According to TM, the (010) monoclinic As1 Cs1 Zn1 surface (space group C2/m, no. 12) (6.3 Å film) has an E_vac − E_CBM of 2.74 eV. According to DFT-PBEsol, monoclinic Ge1 O8 Si2 Zn2 (space group C2/m, no. 12) has a G_H of 77.58 GPa, a Hill-averaged Young's modulus of 202.2 GPa and a Poisson's ratio ν_H in the Hill approximation of 0.303. According to DFT-r2SCAN, the (010) surface of CsNa2H2F (space group Immm) (4.6 Å film) has a surface energy γ of 0.23 J/m^2. According to PBEsol+DMFT, the (110) tetragonal Al1 Ni1 S2 surface (space group I-42d, no. 122) (7.3 Å film) has a long-time d-shell moment in the paramagnet (maximum over sites) of 0.904 μB and a largest instantaneous d-shell magnetic moment of 1.062 μB. According to rVV10, hexagonal FeB (iron monoboride) (space group P-6m2, no. 187) has a V/N of 8.3 Å³ per atom. In experiments on FeB (Pnma), the volume is 8.23 Å³/atom (300 K, diffraction). At the HISS level, the (110) surface of ZrAg5 (space group P4/mmm) (4.1 Å film) (remark: doubtful) shows an electronic DOS in a window of about ±0.2 eV centered on the Fermi energy of 0.640 states/eV per atom. According to HISS, the (100) surface of La2AlSi (space group P21/m) (11.7 Å film) has a calculated electronic band gap of 0.00 eV. At the PBEsol+D3(BJ) level, a 2D sheet of rhombohedral SnS2 (tin disulfide) (space group R-3m, no. 166) (2 layers) shows an ionization potential (IP) of 6.76 eV. In experiments on SnS2 (P-3m1), the ionisation energy is 6.54 eV. At the MACE-MPA-0 (machine-learned potential) level, tetragonal Ag2 Co1 Cu2 (space group I4/mmm, no. 139) (remark: without LO-TO splitting) shows an ω_max(Γ) of 203 cm-1. At the DFT-PBEsol level, monoclinic C2 Cl1 F1 La2 N4 (space group Pm, no. 6) shows a G_H of 34.61 GPa, a Hill-averaged Young's modulus of 90.70 GPa, a maximum zone-centre vibrational frequency of the computational cell of 2095 cm-1, a Poisson's ratio ν_H in the Hill approximation of 0.310, a polycrystalline longitudinal sound velocity of 5.231 km s⁻¹ and a polycrystalline transverse sound velocity of 2.744 km s⁻¹. According to PBEsol+DMFT, a neutral Fe vacancy in FePd2Ni5 (space group Pbam) (32-atom cell) has a long-time d-shell moment in the paramagnet (maximum over sites) of 2.774 μB and a largest instantaneous d-shell magnetic moment of 2.925 μB. At the DFT-r2SCAN level, a slab cut parallel to the (001) plane of Al1 W1 (about 11 Å thick) shows an electron work function of 4.04 eV. According to DFT-r2SCAN, the (110) surface of NiNbO4 (space group I41md) (9.3 Å film) has an E_vac − E_CBM of 6.88 eV. At the DD-r2SCANH level, rhombohedral La4 O12 Ti3 (space group R-3, no. 148) shows a calculated largest gap near E_F of 5.021 eV and a calculated energy of the lowest unoccupied state relative to the highest occupied state of 5.021 eV. Experimentally, La4 O12 Ti3 (R-3) has a band gap of 3.95 eV (powder, diffuse reflectance onset). According to r2SCAN+rVV10, a V_Cl[0] center (site 3 of 8) in orthorhombic Cl17 P1 W6 (space group Imm2, no. 44) (24-atom cell) has a total spin moment per cell of 1 μB and a max. atomic spin moment m_s of 0.259 μB. According to DFT-r2SCAN, a H_i[0] center in tetragonal Cu1 Ge1 Mn2 (space group P4/mmm, no. 123) (32-atom cell) has an electronic DOS in a window of about ±0.4 eV centered on the Fermi energy of 0.599 states/eV per atom, a spin polarization near E_F of -29.78 %, a total spin moment per cell of 50.19 μB and a max. atomic spin moment m_s of 3.329 μB.